1. half-Heusler LiInGe [F-43m], electrons: r²SCAN with spin–orbit coupling (remark: The undoped crystal's own electrons and holes change the coefficient by 10 μV/K or more up to 10¹⁹ per cm³ at 600 K and up to 10²⁰ at 900 K, and the second set's often at heavier doping and lower temperature too. Those values hang on the gap, and on giving electrons and holes the same relaxation time. r2SCAN can close a real gap) maximum power factor per unit relaxation time (PF/τ) at 300 K 24 ×10¹⁰ W/(m K² s), maximum power factor per unit relaxation time (PF/τ) at 600 K 70 ×10¹⁰ W/(m K² s), maximum power factor per unit relaxation time (PF/τ) at 900 K 130 ×10¹⁰ W/(m K² s)
2. Ag2In2SeS3 [C2], Se 3d core level, reference: 2H-NbSe2, in space group 194: DFT-r2SCAN EB referred to the valence-band maximum (VBM) 53.65 eV, ΔBE 0.55 eV, core-level shift in the initial-state approximation -0.06 eV, final-state part of the XPS binding energy shift 0.60 eV
3. Ba₂ZrTiO₆ [Fm-3m, No. 225]: DFT-r2SCAN calculated energy gap 2.81 eV; vs measured: Ba2ZrTiO6 (alloy, Pm-3m): band gap 3.3 eV (diffuse reflectance)
4. BaPtAs [P2₁3, No. 198], mobile electrons: r²SCAN with spin–orbit coupling (remark: The undoped crystal's own electrons and holes change the coefficient by 10 μV/K or more up to 10²¹ per cm³ at 300 K, up to 10²¹ at 600 K and up to 10²¹ at 900 K, and the second set's often at heavier doping and lower temperature too. Those values, of which some even have their sign reversed, hang on the overlap, and on giving electrons and holes the same relaxation time. r2SCAN can close a real gap. HSE06 gives these bands no gap) thermoelectric power at 600 K and a carrier density of 1e+18 cm⁻³ 9 μV K⁻¹, thermoelectric power at 600 K and a carrier density of 1e+19 cm⁻³ 9 μV K⁻¹, thermoelectric power at 600 K and a carrier density of 1e+20 cm⁻³ 5 μV K⁻¹, thermoelectric power at 600 K and a carrier density of 1e+21 cm⁻³ -33 μV K⁻¹